DFT results

* orthorhombic Mg6SiGe2 in Immm: HSEsol calculated energy gap 0.51 eV
* CdI2-type hafnium disulfide: HSE06@PBE calculated energy gap 1.75 eV [measured: band gap 1.96 eV (n-type)]
* orthorhombic FeTeSe (1 0 0) surface in Pmn2_1, 9.4 Å slab: DFT-PBE (remark: doubtful) calculated energy gap 0.00 eV
* tetragonal RuPd2NiGe2 (1 0 0) surface in P4/nmm, 7.3 Å slab: DFT (LDA) calculated energy gap 0.00 eV
* orthorhombic HfZr2TiO8 in C222: DFT-PBEsol calculated energy gap 2.99 eV
* monoclinic SnSSe in Cm: PBEsol+D3(BJ) calculated energy gap 0.26 eV [measured: SnSSe (alloy, P-3m1): band gap 1.59 eV (nanostructure, diffuse reflectance)]
* tetragonal Rb2CdCl4 (rubidium tetrachlorocadmate) in I4/mmm: PBE+D3(BJ) calculated energy gap 3.17 eV
* orthorhombic Cu2WP2Cl2 in Fmm2: r2SCAN+D3(BJ) calculated energy gap 0.35 eV
* CuPt-ordered GaAlAs2 (11-20) surface in R3m, 8.0 Å slab: DFT-r2SCAN calculated energy gap 1.41 eV
* β-beryllium oxide (0 0 1) surface, 8.1 Å slab: DFT-r2SCAN calculated energy gap 6.17 eV [measured: bulk BeO (P63mc): band gap 10.59 eV (ground-state structure, not zinc-blende)]
* orthorhombic ZrS2 (zirconium disulfide) in Pca2_1, (1 0 0)-oriented surface, 9.6 Å slab: DFT-HSE06 calculated energy gap 2.02 eV [measured: bulk ZrS2 (P-3m1): band gap 1.78 eV (single crystal, optical absorption)]
* 1T-tantalum disulfide: LDA+SOC calculated energy gap 0.00 eV
* BiSb3Se2Te4, two-dimensional crystal: HSE06@PBE calculated energy gap 1.03 eV
* CdZnO2 in Pmn21, (010) surface, 6.1 Å film: DFT-PBE (remark: doubtful: the gap is so narrow that the bands may be crossed or inverted) calculated energy gap 0.07 eV
* orthorhombic CrTaO4 (chromium tantalate) in Cmmm, (0 1 0)-oriented surface, 9.8 Å slab: DFT-PBE calculated energy gap 0.00 eV [measured: bulk CrTaO4 (alloy, P42/mnm): band gap 2.82 eV (UV-vis diffuse reflectance)]
* luzonite AlGa3As4: DFT-HSE06 calculated energy gap 1.38 eV [measured: Ga0.75Al0.25As (alloy, F-43m): band gap 1.81 eV (film, 300 K, direct, reflectivity)]
* monoclinic RuCo2NiSi8 in Cm: WC calculated energy gap 0.00 eV
* Mo2SeS3, two-dimensional crystal: DFT-HSE06 calculated energy gap 2.36 eV
* bcc iron (1 1 1) surface in Im-3m, 4.9 Å slab: PW91 calculated energy gap 0.00 eV [measured: bulk Fe (Im-3m): band gap 0 eV (a metal, no gap)]
* MgZn3S2Se2 in P3m1, (11-20) surface, 8.0 Å film: r2SCAN+D3(BJ)-ATM calculated energy gap 2.84 eV
* zinc-blende MgSe in F-43m, (110) surface, 6.3 Å film: DFT-PBEsol calculated energy gap 2.60 eV [measured: bulk MgSe (zincblende, F-43m): band gap 4.0 eV]
* tetragonal FePt3Ni2 in P4/mmm: DFT-r2SCAN calculated energy gap 0.00 eV
* trigonal InGaAs2 (11-20) surface in P3m1, 8.3 Å slab: r2SCAN0 calculated energy gap 2.73 eV [measured: Ga0.5In0.5As (alloy): band gap 0.8 eV (polycrystal, 100 K, direct, n = 5e16 to 2.5e18 cm-3, photoconductivity)]
* B1 magnesium telluride: PBE0@PBE calculated energy gap 1.72 eV [measured: MgTe (phase not stated): band gap 3.6 eV]
* In (indium), (001)-oriented film, approx. thickness 7 Å, Sb instead of the outermost In: DFT-PBE calculated energy gap 0.00 eV
* orthorhombic AlOCl (aluminum oxychloride) in Pmmn, two-dimensional crystal, 1-layer-thick film: optB86b-vdW calculated energy gap 5.94 eV
* zinc-blende AlP in F-43m, (110) surface, 7.7 Å film: HSE06@PBE calculated energy gap 2.10 eV [measured: bulk AlP (sphalerite, F-43m): band gap 2.5 eV (298 K)]
* orthorhombic Ag2GeS3 (0 1 0) surface in Cmc2_1, 10.6 Å slab: HSE06@PBE calculated energy gap 2.00 eV [measured: Ag2GeS3 (Cmc21): optical gap 2.04 eV (extrapolated as for an indirect gap, at an unstated temperature, by diffuse reflectance, on a polycrystalline sample)]
* rhombohedral Al5P2As3 (11-20) surface in R3m, 8.0 Å slab: HSE03 calculated energy gap 1.75 eV
* rhombohedral B2NP in R3m: MS2 calculated energy gap 0.73 eV
* trigonal ScGe2SbS5 in P3m1: rev-vdW-DF2 calculated energy gap 0.77 eV
* erlichmanite (osmium disulfide), (0 0 1)-oriented surface, 11.3 Å slab: DFT-HSE06 calculated energy gap 1.16 eV [measured: bulk OsS2 (pyrite, Pa-3): optical gap 2.0 eV (polycrystal)]